crystal	symmetry	system	method	remark	result	experimental value
Hg2GeTe4	I-4	-2% biaxial strain in the (100) plane	MACE-MPA-0 (machine-learned potential)	-	volume 34.3 Å³ per atom	-
FeCrSi2	Fm-3m	-	PBEsol+SOC	-	net magnetic moment 0.35 μB per atom	-
InAuPd2	P4/mmm	-	WC	-	formation energy -0.45 eV per atom	-
AlGa3In2As6	P1	-	HSE06 hybrid DFT	-	calculated band gap 1.14 eV	-
CdZnAu4O8	F-43m	-	optB88-vdW	doubtful: the cells may be in different spin or electronic states, so their differences needn't come from the stated change	calculated band gap 0.00 eV	-
Ni4PdCo3	C2/m	-	PBEsol+DMFT	-	largest lasting moment of a d shell in the paramagnet 1.298 μB; largest instantaneous moment of a d shell 1.763 μB; mass enhancement of the quasiparticles 2.766	-
TaZrHfSe6	Cm	-	v2-sregTM	-	density of states within about 0.2 eV of the Fermi level 0.340 states/eV per atom	-
CO2	Pbcn	-2.25% biaxial strain in the (100) plane	HSE06+D3	-	calculated band gap 8.37 eV	-
NbBiSn2O6	R3	-	HLE17	-	hole mass (harmonic mean over directions) 0.764 m_e	-
Hf2PbBaO6	Pmm2	+2.25% shear strain between [001] and [010]	DFT (PBEsol)	-	energy relative to the unstrained cell 1.567 meV/atom; shear stress 1.578 GPa	-
Ag2Zn2Pt	Cm	-	PET-OMAD-S (machine-learned potential)	without LO-TO splitting	highest zone-center phonon frequency 190 cm⁻¹	-
ZnAuLaSb2	P3m1	-	HSE06 hybrid DFT	-	calculated smallest direct gap 0.198 eV	-
Sc4BP2	I4/mmm	-	HSE06 hybrid DFT	-	calculated band gap 0.00 eV	-
CoPd3Ni3	R3m	-	EAM (force field)	-	elastic constant C44 45.47 GPa; Poisson's ratio (Hill average) 0.350; longitudinal speed of sound in a polycrystal 4.716 km/s; transverse speed of sound in a polycrystal 2.266 km/s; elastic Debye temperature 323.3 K	-
V2Si	I4/mmm	-	vdW-DF-C09	-	calculated band gap 0.00 eV	-
TaYN2O	C2/m	-	HLE17	-	calculated band gap 0.89 eV	TaYN2O (alloy, Pnma): band gap = 2.1 eV (diffuse reflectance)